Simulation summary

Calculations on a freestanding sheet of NbSn3S8 (-1% biaxial strain in its plane) with PBE yield an average nearest-neighbour interatomic distance of 2.533 angstrom, an out-of-plane distance between the outermost atoms of 2.999 angstrom, a minimum first-shell coordination distance d_min of Nb of 2.494 angstrom and a maximum distance from Nb to its first-shell neighbors of 2.494 angstrom.

With HSE06@PBE, we obtain for SnSiSe4 [C2, no. 5] a theoretical smallest direct gap of 1.790 eV.

Calculations on ScAl5N6 [R3] with PBE yield a frequency of the lowest Γ-point optical mode (negative values denote imaginary frequencies) of 183.2 cm^-1, an average high-frequency dielectric constant of 5.009, a static refractive index n(0) averaged over directions of 2.238 and a Δn (n_e − n_o) of 0.062.

With HSE06@PBE, we obtain for Y2SSe2 [P-6m2, no. 187] a theoretical VBM–CBM gap of 1.9 eV.

With SevenNet-0 (machine-learned potential), we obtain for Ga4As3Bi [Pmm2] (+0.75% biaxial strain in the (001) plane) a cell volume per atom of 26 A^3/atom.

Calculations on α-Si3N4 (at 3 GPa) with optB88-vdW yield a theoretical VBM–CBM gap of 4.8 eV. In experiments on Si3N4 (P31c) at ambient pressure, the optical gap is 5.6 eV (powder, diffuse reflectance edge).

Calculations on GeF2 [Pnma, no. 62] (-1.5% biaxial strain in the (010) plane) with LDA yield an E_strained − E_unstrained of 0.964 meV/atom and an average in-plane normal stress (+ tensile, − compressive) of -0.765 GPa.

Calculations on CuS [P6_3mc, no. 186] with PBE yield a cell volume per atom of 18 A^3/atom. When CuS (P63/mmc) is measured, the volume is 16.97 Å³/atom (diffraction).